{"formula": "ordered Mg0.25Zn0.75S(010) slab", "sg": "Cm, monoclinic", "case": "d_slab = 7.7 Å", "xc": "GGA-PBEsol", "theoretical band gap E_g [eV]": 2.8, "measured": "Mg0.25Zn0.75S (alloy, P63mc): band gap 3.95 eV (film, 300 K, optical transmission)"}
{"formula": "InAl2NP2", "sg": "I-4m2", "case": "(100) surface, 9.4 Å film", "xc": "HSE", "theoretical band gap E_g [eV]": 1.2}